{"compound": "KNiGaF6", "space_group": "P312", "system": "spins up-up-down", "method": "HSEsol", "calculated band-gap energy [eV]": 6.38}
{"compound": "antiperovskite Li3SeH", "method": "HSE12", "calculated smallest direct gap [eV]": 5.431}
{"compound": "ZnAl2SnN4", "space_group": "Pm", "system": "+1% biaxial strain in the (001) plane", "method": "DFT (PBEsol)", "cell volume per atom [Å³ per atom]": 12.1}
{"compound": "A15 Nb3Ge", "system": "-1.5% biaxial strain in the (111) plane", "method": "PET-MAD-S 1.6 (machine-learned potential)", "cell volume per atom [Å³ per atom]": 16.9, "observed": "unstrained Nb3Ge (Pm-3n): volume 17.25 Å³/atom (diffraction)"}
{"compound": "HfCr4Ga3", "space_group": "P4/mmm", "method": "PBEsol+DMFT", "largest persistent d-electron local moment in the paramagnet [Bohr magnetons]": 2.901, "largest unscreened (instantaneous) d-shell local moment [Bohr magnetons]": 3.318}
{"compound": "CoNi2Cu2", "space_group": "Imm2", "system": "on the lattice of RuNi2Cu2", "method": "r2SCAN meta-GGA", "total magnetic moment per atom [μB per atom]": 0.60}
{"compound": "TlSnSbBr6", "space_group": "P312", "system": "-3.6% biaxial strain in the (0001) plane", "method": "r2SCAN meta-GGA", "cell volume per atom [Å³ per atom]": 37.8}
{"compound": "ScInPbBr6", "space_group": "P312", "method": "SevenNet-l3i5 (machine-learned potential)", "elastic constant C44 [GPa]": 4.63, "ν_VRH": 0.342, "polycrystalline longitudinal sound velocity [km/s]": 1.915, "vt (polycrystal) [km/s]": 0.939, "Debye temperature derived from elastic moduli [K]": 93.13}
{"compound": "Si9C7", "space_group": "R3m", "system": "at 1 GPa", "method": "r²SCAN+rVV10", "cell volume per atom [Å³ per atom]": 11.3}
{"compound": "Cs5AuCl4", "space_group": "C2/m", "method": "r2SCAN meta-GGA", "E_form [eV/atom]": -1.85}
{"compound": "ZrCr2B4", "space_group": "Immm", "system": "on the lattice of TaCr2B4", "method": "r2SCAN meta-GGA", "remark": "doubtful: the average over energy may be far from the value at the Fermi level itself, and can even change the other way", "electronic DOS in a window of about ±0.2 eV centered on the Fermi energy [states/eV per atom]": 0.548}
{"compound": "HgZnSe2", "space_group": "Cm", "system": "Pm order with 50% unlike pairs", "method": "DFT (PBEsol)", "relative energy vs. R3m ordering [meV/atom]": -0.002}
{"compound": "HfNbTaTiC4", "space_group": "P-1", "method": "BEEF-vdW", "electronic DOS in a window of about ±0.4 eV centered on the Fermi energy [states/eV per atom]": 0.298}
{"compound": "Mn2Ni3", "space_group": "R-3m", "method": "DFT (PBEsol)", "remark": "doubtful: the run may have ended in a false, metastable or unconverged electronic or spin state", "total magnetic moment per atom [μB per atom]": 0.00}
{"compound": "NaRhF6", "space_group": "R-3", "system": "+1% biaxial strain in the (0001) plane", "method": "HSE06 hybrid DFT", "total magnetic moment per atom [μB per atom]": 0.25}
{"compound": "CsRbAg2Br6", "space_group": "I-4m2", "method": "r2SCAN meta-GGA", "remark": "doubtful: the cells may differ in a second way, such as a distortion that only some of them made, so their differences needn't come from the stated change", "cell volume per atom [Å³ per atom]": 31.8}